Calculated properties

* α-tungsten hexachloride: r2SCAN volume 27.6 Å³/atom [experiment: volume 25.50 Å³/atom (diffraction)]
* potassium tetracyanozincate (K₂Zn(CN)₄) (Fd-3m, No. 227): HSE06 bulk modulus 17 GPa
* Ba₂B₆O₉(OH)₄ (P2₁, No. 4): r2SCAN0 calculated least direct gap 8.37 eV
* C15 YFe₂: r2SCAN volume 16.6 Å³/atom
* LuFe2O4 (R-3m): revPBE+D3 (remark: D3 may have made this false) spin moment of Fe 3.37 μB
* Re₂P (Pnma, No. 62): r2SCAN+D4 elastic constant C33 537 GPa, elastic constant C44 228 GPa, elastic constant C66 192 GPa
* thorium sesquisulfide (Th₂S₃) (Pnma, No. 62): vdW-DF3-opt2 lattice constant a 10.846 Å, lattice constant b 3.918 Å, lattice constant c 10.794 Å [experiment: a = 10.99, b = 3.96, c = 10.85 Å (diffraction, on the paper's own axes)]
* BaAl₄Se₇ (Pc, No. 7): revTPSS formation energy -1.15 eV/atom
* higher manganese silicide Mn₁₅Si₂₆: optB86b-vdW lattice constant a 5.475 Å, lattice constant c 64.936 Å [experiment: a = 5.525 Å (298 K)]
* L10 PtHg: LAK volume 19.1 Å³/atom [experiment: volume 16.88 Å³/atom (diffraction)]
* Ba3Dy2P4S16 (Pbcn): LAK formation energy -1.39 eV/atom
* wakefieldite (yttrium orthovanadate): revPBE (remark: of the electrons alone, at long wavelengths) refractive index 2.04, birefringence 0.213 [experiment: refractive index 1.97 (at 800 nm), size of the birefringence 0.2268 (single crystal, at 589 nm, positive uniaxial)]